- Ti2Co in I4/mmm: HISS (remark: without LO-TO splitting) highest phonon wavenumber at q = 0 (without LO–TO splitting) 344 cm^-1
- LiBSe2 in I-42d: r2SCAN0 calculated smallest direct gap 3.740 eV
- 3R-WS2 in R3m, shear strain of +3% between the [1-100] and [11-20] directions: rev-vdW-DF2 (remark: doubtful: two programs disagree under rev-vdW-DF2) lattice thermal conductivity parallel to c (300 K) 3.136 W m⁻¹ K⁻¹ [measured: unstrained WS2 (P63/mmc): thermal conductivity 2.9 W/(m K) (along c, 295 K, frequency-domain thermoreflectance)]
- CuAl2Se3Cl in Cm: TPSS electron band mass 0.21 m₀